Computed values

When unstrained WN (P-6m2) is measured, the volume is 10.23 Å³/atom (diffraction). At the LAK level, NbO-type WN (+1% biaxial strain in the (001) plane) shows a mean atomic volume of 12.0 Å3/atom. According to PBEsol, Ti3Mn in Immm has a DOS within ~0.2 eV of EF of 0.940 states/eV per atom and a Fermi velocity averaged over the Fermi surface of 2.720 10⁵ m/s. At the HSE06+D3(BJ) level, C2MgN2S2 in P21/c (on the lattice of C2HgN2S2) (remark: without LO-TO splitting) shows a highest-frequency Γ mode without LO–TO splitting of 2212 cm^-1. According to HSE06, Y2S in P63mc (on the lattice of Sc2S) has a theoretical band gap Eg of 0.00 eV. At the GFN1-xTB (tight binding) level, B2NAs in I-42d shows a mean atomic volume of 9.2 Å3/atom. Measurements on TiNiO3 (R-3) find a volume of 10.08 Å³/atom (diffraction). According to r2SCAN, ilmenite-type TiNiO3 (remark: not the ground state) has a mean atomic volume of 10.0 Å3/atom. According to MACE-MPA-0+D3(BJ) (machine-learned potential), LuZn2SbSO5 in P1 has a Voigt–Reuss–Hill shear modulus of 59.28 GPa, a polycrystalline Young's modulus (Hill) of 156.4 GPa, an isotropic Poisson ratio (VRH) of 0.319, a speed of sound (longitudinal, polycrystalline) of 5.686 km s⁻¹, a transverse sound velocity vt of the polycrystalline aggregate of 2.929 km s⁻¹ and a Debye temperature derived from elastic moduli of 415.7 K. At the LDA level, V4InSiC2 in P-6m2 (on the lattice of V4InGaC2) shows a DOS within ~0.2 eV of EF of 0.643 states/eV per atom. At the WC level, KLiS in P4/nmm (on the lattice of RbLiS) shows an average electron effective mass of 0.34 m_e. At the r2SCAN level, TeS in P1 (-3% biaxial strain in the (001) plane) (remark: doubtful: it relaxed to a cell whose proportions differ from the given one's by over 8%) shows a static εr of 14.4. According to vdW-DF2, BaSnTeO6 in P-6c2 has an elastic modulus C13 of 40.55 GPa, an elastic modulus C33 of 92.39 GPa, an elastic modulus C44 of 26.72 GPa, an isotropic Poisson ratio (VRH) of 0.310, a speed of sound (longitudinal, polycrystalline) of 4.883 km s⁻¹ and a transverse sound velocity vt of the polycrystalline aggregate of 2.564 km s⁻¹. According to PBEsol, Si3CN4 in Pm has a speed of sound (longitudinal, polycrystalline) of 9.652 km s⁻¹, a transverse sound velocity vt of the polycrystalline aggregate of 5.765 km s⁻¹ and a Debye temperature derived from elastic moduli of 864.2 K. According to r2SCAN, ordered SrCo3Al0.5Ga1.5 in P-6m2 has a total magnetic moment per atom of 0.59 μB per atom. According to HSEsol, LaCuO3 in R-3c has a theoretical band gap Eg of 0.00 eV. Experimentally, unstrained KNbO3 (R3m) has a highest zone-centre phonon of 600 cm⁻¹ (A1(TO) frequency). At the PBEsol level, rhombohedral KNbO3 in R3m (+1% biaxial strain in the (11-20) plane) (remark: without LO-TO splitting) shows a highest-frequency Γ mode without LO–TO splitting of 578 cm^-1. According to r2SCAN, LiFeF4 in Cmmm (+1.6% uniaxial strain along [100]) has a highest zone-center phonon frequency of the computed cell of 532.1 cm^-1, a max. atomic spin moment ms of 4.122 μB, an E_strain of 1.419 meV atom⁻¹ and a uniaxial stress σ (positive in tension) of 2.574 GPa.